Formula; Space group; System; Functional; Result; experimental value
ZrGeO4; I41/a; -; PBEsol; "a 4.869 angstrom; cell length c 10.54 angstrom; crystallographic density D_x 6.061 g cm⁻³; mean nearest-neighbor separation 1.840 angstrom"; a = 4.866, c = 10.55 Å (X-ray diffraction)
ScAl2InO6; R3; -; r²SCAN; "a 5.110 angstrom; cell length c 13.24 angstrom; crystallographic density D_x 5.152 g cm⁻³; mean nearest-neighbor separation 1.922 angstrom"; -
α-germanium selenide; Pnma; -3% uniaxial strain along [001]; rev-vdW-DF2; "a 11.14 angstrom; b-axis lattice constant 3.951 angstrom; cell length c 4.240 angstrom; crystallographic density D_x 5.394 g cm⁻³; mean nearest-neighbor separation 2.576 angstrom; min. Ge–1NN distance 2.576 angstrom"; "GeSe (orthorhombic Pnma): a = 10.828, b = 3.834, c = 4.382 Å (300 K, Pnma setting, powder XRD, on the paper's own axes); unstrained GeSe (Pnma): density 5.6 g/cm³"
Hf3NbFe8; P3m1; no spin; PBE; "a 4.814 angstrom; crystallographic density D_x 11.18 g cm⁻³; mean nearest-neighbor separation 2.520 angstrom"; -
LaPdRuSn2; I-4m2; -1.6% uniaxial strain along [001]; PBE; "a 4.493 angstrom; cell length c 11.29 angstrom; crystallographic density D_x 8.507 g cm⁻³; mean nearest-neighbor separation 2.807 angstrom; min. La–1NN distance 3.490 angstrom; largest La–ligand distance in the first coordination shell 3.607 angstrom"; -
ordered Ge0.4Si0.6; Imm2; -; PBE; "a 3.941 angstrom; b-axis lattice constant 3.943 angstrom; cell length c 27.86 angstrom; crystallographic density D_x 3.522 g cm⁻³; mean nearest-neighbor separation 2.404 angstrom"; -
SmMoFe11; Imm2; -; PBE; "a 4.693 angstrom; b-axis lattice constant 8.484 angstrom; cell length c 8.559 angstrom"; -
Pt3PdGeSi3; Pm; +2% uniaxial strain along [100]; LDA; "a 5.682 angstrom; b-axis lattice constant 3.541 angstrom; cell length c 5.947 angstrom; crystallographic density D_x 11.78 g cm⁻³; mean nearest-neighbor separation 2.430 angstrom; min. Pt–1NN distance 2.406 angstrom"; -
CuPt-ordered InSb0.5As0.5; -; +2.4% biaxial strain in the (0001) plane; PBEsol; "a 4.567 angstrom; cell length c 21.56 angstrom; crystallographic density D_x 5.453 g cm⁻³; mean nearest-neighbor separation 2.709 angstrom; min. Sb–1NN distance 2.809 angstrom; largest Sb–ligand distance in the first coordination shell 2.828 angstrom"; -
In5GaAs6; Pm; -; PBE; "a 7.485 angstrom; b-axis lattice constant 4.317 angstrom; cell length c 10.58 angstrom; crystallographic density D_x 5.310 g cm⁻³; mean nearest-neighbor separation 2.614 angstrom; conventional unit-cell parameter β 90.03 °"; -
sodium octafluoroprotactinate(V) (Na3PaF8); I4/mmm; -; r²SCAN; "a 5.422 angstrom; cell length c 10.82 angstrom; crystallographic density D_x 4.720 g cm⁻³; mean nearest-neighbor separation 2.255 angstrom; min. Pa–1NN distance 2.208 angstrom; largest Pa–ligand distance in the first coordination shell 2.208 angstrom"; a = 5.441, c = 10.848 Å (100 K, diffraction)
NaScMnO4; Imma; -; PBE+U; "a 6.038 angstrom; b-axis lattice constant 6.401 angstrom; cell length c 8.840 angstrom"; -
ordered Cd0.5Hg0.5Te; P4/mmm; -; PBEsol; "a 4.248 angstrom; cell length c 6.006 angstrom; crystallographic density D_x 8.706 g cm⁻³; mean nearest-neighbor separation 3.003 angstrom"; -
PbSnSSe; Amm2; -; r2SCAN+rVV10; "a 4.250 angstrom; b-axis lattice constant 4.201 angstrom; cell length c 11.78 angstrom; crystallographic density D_x 6.901 g cm⁻³; mean nearest-neighbor separation 2.698 angstrom; min. Se–1NN distance 2.652 angstrom"; -
Ni3PtSi4; Pm; -; r²SCAN; "a 5.226 angstrom; b-axis lattice constant 3.414 angstrom; cell length c 5.706 angstrom; crystallographic density D_x 7.887 g cm⁻³; mean nearest-neighbor separation 2.300 angstrom; conventional unit-cell parameter β 90.21 °"; -
Sc5InN6; C2/m; +0.8% biaxial strain in the (001) plane; PBE; "a 16.81 angstrom; b-axis lattice constant 3.250 angstrom; cell length c 5.556 angstrom; crystallographic density D_x 4.920 g cm⁻³; mean nearest-neighbor separation 2.246 angstrom; min. In–1NN distance 2.327 angstrom"; -